Formula & Space group & System & lab value & Method & Remark & Result \\
\hline
InGaZnO$_{4}$ & #160 & (0001) biaxial strain, ε = +1% & InGaZnO4 (R-3m): density = 6.1 g/cm³ (single crystal, epitaxial film, X-ray reflectivity) & PBEsol & - & cell length a 3.351 Å; c lattice constant 25.55 Å; D$_{calc}$ 6.295 g/cm^3; avg. NN distance r$_{NN}$ 1.989 Å; shortest O–X distance (X in the first shell) 1.935 Å; maximum first-shell bond length around oxygen 2.206 Å \\
GeSi$_{2}$C$_{3}$ & #186 & - & - & PBE & - & D$_{calc}$ 4.128 g/cm^3; avg. NN distance r$_{NN}$ 1.906 Å; cell length a 3.148 Å; c lattice constant 15.45 Å; ⟨d⟩ from the Ge site to its 4 NNs 1.965 Å \\
ZnGaPS & #160 & - & - & PBEsol & - & cell length a 3.818 Å; c lattice constant 18.74 Å; D$_{calc}$ 4.171 g/cm^3; avg. NN distance r$_{NN}$ 2.331 Å; shortest S–X distance (X in the first shell) 2.341 Å; maximum first-shell bond length around sulfur 2.355 Å \\
VN & Fm-3m & at 10 GPa & VN (Fm-3m) at ambient pressure: volume = 8.79 Å³/atom (diffraction) & revTPSS & - & average volume per atom 8.4 A^3/atom \\
lacunar spinel Mo$_{4}$AlS$_{8}$ & #216 & - & - & HSEsol & - & theoretical VBM–CBM gap 0.00 eV \\
MgPbZn$_{4}$S$_{6}$ & #160 & using the MgCdZn$_{4}$S$_{6}$ cell parameters & - & r2SCAN & - & theoretical VBM–CBM gap 1.18 eV \\
wurtzite AlSb & - & [11$\bar{2}$0]–[0001] shear strain: +4.5% & - & PBE & - & avg. NN distance r$_{NN}$ 2.685 Å; shortest Al–X distance (X in the first shell) 2.685 Å; maximum first-shell bond length around aluminum 2.708 Å \\
BaTiO$_{3}$ & #221 & using the PbTiO$_{3}$ cell parameters & unstrained BaTiO3 (tetragonal perovskite, P4mm): highest zone-centre phonon = 520 cm⁻¹ (powder, 300 K, Raman spectroscopy) & SevenNet-l3i5 (machine-learned potential) & without LO-TO splitting & maximum zone-center phonon frequency (no LO-TO splitting) 488 1/cm \\
WMoS$_{4}$ & - & nanosheet, ε$_{biax}$ = +1% in plane & - & PBE & - & E(ε) − E(0) 2.799 meV atom⁻¹; average in-plane stress (tensile positive) 1.633 N/m \\
TaNbP2 & Cm & - & - & MACE-MPA-0 (machine-learned potential) & without LO-TO splitting & maximum zone-center phonon frequency (no LO-TO splitting) 254 1/cm \\
Ti$_{2}$ZrO$_{6}$ & #71 & using the Hf$_{2}$ZrO$_{6}$ cell parameters & - & HSE06 & - & theoretical direct gap E$_{g}$,dir 2.767 eV \\
Hf$_{4}$Ti$_{3}$N$_{7}$ & #12 & uniaxial [010] strain of +2% & - & r2SCAN & - & cell length a 13.62 Å; lattice constant b 3.179 Å; c lattice constant 7.611 Å; D$_{calc}$ 10.42 g/cm^3; avg. NN distance r$_{NN}$ 2.166 Å; shortest Ti–X distance (X in the first shell) 2.153 Å \\
W3TiSi5 & Cm & - & - & LDA & - & D(E) averaged from about 0.2 eV below to about 0.2 eV above E$_{F}$ 0.390 states/eV per atom \\
PdAs$_{2}$O$_{6}$ & #162 & using the NiAs$_{2}$O$_{6}$ cell parameters & - & PBEsol & - & avg. NN distance r$_{NN}$ 1.864 Å; ⟨d⟩ from the Pd site to its 6 NNs 2.117 Å \\
WMoO$_{6}$ & - & nanosheet, uniaxial Δa/a$_{0}$ = +1%, with a the shortest lattice vector & - & revTPSS & doubtful & ionization potential (IP) 8.10 eV \\
AlVN2H & P-6m2 & +1% biaxial strain in the (0001) plane & - & PET-OMat-S (machine-learned potential) & - & E(ε) − E(0) 2.248 meV atom⁻¹; average in-plane normal stress (+ tensile, − compressive) 4.005 GPa \\
Fe$_{3}$Co & #65 & - & - & PBE & - & D(E) averaged from about 0.2 eV below to about 0.2 eV above E$_{F}$ 1.006 states/eV per atom; Fermi-surface average of v$_{F}$ 3.109 10⁵ m/s; spin polarisation near the Fermi level 1.16 %; highest spin magnetic moment among all atomic sites 2.343 μ_B \\
RbYCdN$_{2}$ & #16 & - & - & PBEsol & - & maximum first-shell bond length around cadmium 2.370 Å \\
WTiN$_{2}$ & #164 & using the WMoN$_{2}$ cell parameters & - & LDA & - & D(E) averaged from about 0.2 eV below to about 0.2 eV above E$_{F}$ 0.215 states/eV per atom; Fermi-surface average of v$_{F}$ 4.059 10⁵ m/s \\
fluorite-type LuH$_{2}$ & - & (111) biaxial strain, ε = +1% & unstrained LuH2 (Fm-3m): volume = 10.62 Å³/atom (diffraction) & r2SCAN & - & average volume per atom 10.6 A^3/atom \\
TiCuSn & P63mc & - & - & PBE & doubtful & D(E) averaged from about 0.2 eV below to about 0.2 eV above E$_{F}$ 0.507 states/eV per atom \\
WMoS3Se & P3m1 & +2% biaxial strain in the (0001) plane, other dimensions held & - & PBE+D3(BJ) & - & theoretical direct gap E$_{g}$,dir 0.746 eV \\
NbWTe4 & - & two-dimensional structure, -1.5% biaxial strain in its plane & - & PBE & - & lowest zone-centre optic mode frequency (negative when imaginary) 66.12 1/cm \\
InGa2As3 & P63mc & - & - & r2SCAN & - & incompressibility 65 GPa \\
Mn$_{4}$CoNi$_{3}$Ge$_{4}$ & #6 & - & - & PBE & - & cell length a 5.940 Å; lattice constant b 3.686 Å; c lattice constant 7.105 Å; lattice parameter β (conventional cell) 90.30 deg \\
HfTi3Si2Ge2 & Pmmm & - & - & rSCAN & doubtful: it includes the strain energy of another functional's geometry & E$_{f}$ -0.47 eV/atom \\
Bi$_{3}$InS$_{3}$Se$_{3}$ & #160 & (001) biaxial strain, ε = +1% & - & LDA & - & CBM effective mass 0.18 m_e \\
Ta$_{2}$O$_{5}$ & #65 & uniaxial [010] strain of -1% & unstrained Ta2O5 (Pmmm): volume = 12.73 Å³/atom (diffraction) & PBE & - & average volume per atom 14.1 A^3/atom \\
rock-salt LiCl & - & (001) biaxial strain, ε = +1% & unstrained LiCl (rock salt, Fm-3m): band gap = 9.4 eV (mostly low-temperature values) & GW (G0W0@PBE) & - & theoretical direct gap E$_{g}$,dir 9.026 eV \\
Re4S2Se3Te3 & P3m1 & - & - & rVV10 & - & average volume per atom 22.1 A^3/atom \\
CuSn$_{5}$O$_{6}$ & #99 & - & - & BLYP & doubtful & D(E) averaged from about 0.4 eV below to about 0.4 eV above E$_{F}$ 0.142 states/eV per atom \\
TaSSe & #164 & P$\bar{3}$m1 site ordering, fraction of unlike pairs = 25% & - & PBE & doubtful: it includes the strain energy of another functional's geometry & energy relative to the ordered P63mc structure -0.007 meV atom⁻¹ \\